{"formula": "FeB-type TiSi", "sg": "#62", "xc": "PW91", "near-Fermi-level density of states (DOS, window half-width ≈ 0.2 eV) [states/eV per atom]": 0.316}
{"formula": "Ta₃NbSe₈", "case": "two-dimensional crystal", "xc": "DFT (PBE)", "near-Fermi-level density of states (DOS, window half-width ≈ 0.2 eV) [states/eV per atom]": 0.407}
{"formula": "orthorhombic HfZrW₂Mo₂", "sg": "#44", "case": "(001) biaxial strain, ε = +2.25%", "xc": "vdW-DF-C09", "near-Fermi-level density of states (DOS, window half-width ≈ 0.2 eV) [states/eV per atom]": 0.506, "ΔE vs. the undeformed cell [meV atom⁻¹]": 15.73, "average of the two in-plane principal stresses (tension taken as positive) [GPa]": 5.967}
{"formula": "orthorhombic ZrHf₄N₅", "sg": "#71", "xc": "SCAN", "near-Fermi-level density of states (DOS, window half-width ≈ 0.2 eV) [states/eV per atom]": 0.283}
{"formula": "TiSnSe₄", "case": "two-dimensional crystal, under an in-plane biaxial strain of -1%", "xc": "DFT (PBEsol)", "near-Fermi-level density of states (DOS, window half-width ≈ 0.2 eV) [states/eV per atom]": 0.200, "ΔE vs. the undeformed cell [meV atom⁻¹]": 2.367, "average in-plane stress (tensile positive) [N/m]": -0.812}
{"formula": "hexagonal RbLi₄La", "sg": "#191", "case": "-3% [0001] uniaxial strain, lateral dimensions fixed", "xc": "r²SCAN+rVV10", "near-Fermi-level density of states (DOS, window half-width ≈ 0.2 eV) [states/eV per atom]": 0.799, "ΔE vs. the undeformed cell [meV atom⁻¹]": 1.461, "uniaxial stress σ (positive in tension) [GPa]": -0.452}
{"formula": "tetragonal Ge₂SiC", "sg": "#115", "case": "(100) in-plane biaxial strain of +2%, no out-of-plane cell relaxation", "xc": "optB86b-vdW", "near-Fermi-level density of states (DOS, window half-width ≈ 0.2 eV) [states/eV per atom]": 0.077, "ΔE vs. the undeformed cell [meV atom⁻¹]": 10.21, "average of the two in-plane principal stresses (tension taken as positive) [GPa]": 4.782}
{"formula": "B27 FeB", "case": "(001) biaxial strain, ε = -1%", "experiment": "unstrained FeB (Pnma): ordered moment = 1.1 μB (for Fe, 4 K, magnetisation)", "xc": "DFT (PBEsol)", "near-Fermi-level density of states (DOS, window half-width ≈ 0.2 eV) [states/eV per atom]": 0.807, "spin polarisation of the electronic states near the Fermi level [%]": -73.67, "largest single-site spin moment (m_max) [μ_B]": 1.206}
{"formula": "hexagonal Mo₃Ni₃Ge₂Si", "sg": "#174", "xc": "DFT (PBEsol)", "near-Fermi-level density of states (DOS, window half-width ≈ 0.2 eV) [states/eV per atom]": 0.848}
{"formula": "hexagonal AlSb", "sg": "#187", "xc": "rSCAN", "near-Fermi-level density of states (DOS, window half-width ≈ 0.2 eV) [states/eV per atom]": 0.497}
{"formula": "NaGaSSe", "case": "two-dimensional crystal", "xc": "DFT (PBE)", "near-Fermi-level density of states (DOS, window half-width ≈ 0.2 eV) [states/eV per atom]": 1.438}
{"formula": "TiGe", "sg": "P63/mmc", "xc": "DFT (PBE)", "near-Fermi-level density of states (DOS, window half-width ≈ 0.2 eV) [states/eV per atom]": 0.291, "mean Fermi speed [10⁵ m/s]": 3.052, "isotropic shear modulus μ (Hill approximation) [GPa]": 17.19, "polycrystalline Young's modulus (Hill) [GPa]": 48.17}
{"formula": "KTiOTe", "sg": "Pmm2", "case": "+1% biaxial strain in the (010) plane", "xc": "DFT (PBE)", "near-Fermi-level density of states (DOS, window half-width ≈ 0.2 eV) [states/eV per atom]": 0.564, "mean Fermi speed [10⁵ m/s]": 1.827, "spin polarisation of the electronic states near the Fermi level [%]": 81.81, "largest single-site spin moment (m_max) [μ_B]": 0.895, "ΔE vs. the undeformed cell [meV atom⁻¹]": 1.132, "average of the two in-plane principal stresses (tension taken as positive) [GPa]": 0.673}
{"formula": "orthorhombic TaW₂", "sg": "#69", "case": "(001) biaxial strain, ε = +2.4%", "xc": "PW91", "near-Fermi-level density of states (DOS, window half-width ≈ 0.2 eV) [states/eV per atom]": 0.482, "mean Fermi speed [10⁵ m/s]": 7.178}
{"formula": "monoclinic NiFe", "sg": "#12", "case": "uniaxial strain ε = -1.6% along [001]", "experiment": "unstrained NiFe (alloy, Fm-3m): ordered moment = 2.6 μB (for Fe, neutron diffuse scattering)", "xc": "WC", "near-Fermi-level density of states (DOS, window half-width ≈ 0.2 eV) [states/eV per atom]": 0.868, "mean Fermi speed [10⁵ m/s]": 2.995, "spin polarisation of the electronic states near the Fermi level [%]": -60.97, "largest single-site spin moment (m_max) [μ_B]": 2.624}
{"formula": "trigonal WTiSe₂Te₂", "sg": "#156", "xc": "rev-vdW-DF2", "near-Fermi-level density of states (DOS, window half-width ≈ 0.2 eV) [states/eV per atom]": 0.388}
{"formula": "Ni2InSb", "sg": "Pmn21", "case": "-1.5% uniaxial strain along [001]", "xc": "DFT (PBEsol)", "near-Fermi-level density of states (DOS, window half-width ≈ 0.2 eV) [states/eV per atom]": 0.415, "ΔE vs. the undeformed cell [meV atom⁻¹]": 0.662, "uniaxial stress σ (positive in tension) [GPa]": -0.676}
{"formula": "hexagonal TaCu", "sg": "#194", "xc": "vdW-DF2", "remark": "doubtful", "near-Fermi-level density of states (DOS, window half-width ≈ 0.2 eV) [states/eV per atom]": 0.528, "mean Fermi speed [10⁵ m/s]": 2.984}
{"formula": "L11 PtCu", "xc": "LAK", "near-Fermi-level density of states (DOS, window half-width ≈ 0.2 eV) [states/eV per atom]": 0.394, "mean Fermi speed [10⁵ m/s]": 8.012}
{"formula": "Ni3AgCuIn", "sg": "P-6m2", "case": "at 5 GPa", "xc": "PW91", "near-Fermi-level density of states (DOS, window half-width ≈ 0.2 eV) [states/eV per atom]": 0.611}
{"formula": "TiReS2Te2", "sg": "P-6m2", "xc": "DFT (PBE)", "near-Fermi-level density of states (DOS, window half-width ≈ 0.2 eV) [states/eV per atom]": 0.911}
{"formula": "orthorhombic Ag₅CuSn₂", "sg": "#25", "case": "uniaxial strain ε = +1% along [010]", "xc": "r²SCAN+D3(BJ)", "near-Fermi-level density of states (DOS, window half-width ≈ 0.2 eV) [states/eV per atom]": 0.258}
{"formula": "hexagonal Zr₆FeTe₂", "sg": "#189", "case": "(0001) biaxial strain, ε = -1.5%", "xc": "DFT (PBE)", "near-Fermi-level density of states (DOS, window half-width ≈ 0.2 eV) [states/eV per atom]": 0.945, "ΔE vs. the undeformed cell [meV atom⁻¹]": 6.769, "average of the two in-plane principal stresses (tension taken as positive) [GPa]": -3.116}
{"formula": "hexagonal In₂NP", "sg": "#187", "xc": "DFT-LDA", "remark": "doubtful", "near-Fermi-level density of states (DOS, window half-width ≈ 0.2 eV) [states/eV per atom]": 0.163}
{"formula": "AlB2-type HfB2", "sg": "P6/mmm", "xc": "optB88-vdW", "near-Fermi-level density of states (DOS, window half-width ≈ 0.2 eV) [states/eV per atom]": 0.097}
{"formula": "orthorhombic ZrNb₃", "sg": "#65", "case": "(001) in-plane biaxial strain of +2.4%, no out-of-plane cell relaxation", "xc": "DFT (PBE)", "near-Fermi-level density of states (DOS, window half-width ≈ 0.2 eV) [states/eV per atom]": 1.627, "mean Fermi speed [10⁵ m/s]": 3.402}
{"formula": "monoclinic MnFe₃B₄", "sg": "#6", "xc": "DFT-LDA", "near-Fermi-level density of states (DOS, window half-width ≈ 0.2 eV) [states/eV per atom]": 0.697, "spin polarisation of the electronic states near the Fermi level [%]": -63.92, "largest single-site spin moment (m_max) [μ_B]": 1.510}
{"formula": "trigonal PtSTe", "sg": "#156", "case": "at p = 0.5 GPa", "xc": "PBE+D3(BJ)", "near-Fermi-level density of states (DOS, window half-width ≈ 0.2 eV) [states/eV per atom]": 0.262, "mean Fermi speed [10⁵ m/s]": 4.906}
{"formula": "orthorhombic Fe₂Co₃Ni₃", "sg": "#69", "xc": "DFT (PBE)", "near-Fermi-level density of states (DOS, window half-width ≈ 0.2 eV) [states/eV per atom]": 0.811, "spin polarisation of the electronic states near the Fermi level [%]": -63.47, "largest single-site spin moment (m_max) [μ_B]": 2.722}
{"formula": "KCuH3", "sg": "Pm-3m", "case": "on the lattice of KCrH3", "xc": "DFT-LDA", "remark": "doubtful", "near-Fermi-level density of states (DOS, window half-width ≈ 0.2 eV) [states/eV per atom]": 0.141}
{"formula": "orthorhombic TaVS₅", "sg": "#38", "xc": "DFT (PBEsol)", "near-Fermi-level density of states (DOS, window half-width ≈ 0.2 eV) [states/eV per atom]": 0.611, "spin polarisation of the electronic states near the Fermi level [%]": 29.91, "largest single-site spin moment (m_max) [μ_B]": 0.920}
{"formula": "cubic PtSi", "sg": "#198", "xc": "PW91", "near-Fermi-level density of states (DOS, window half-width ≈ 0.2 eV) [states/eV per atom]": 0.240}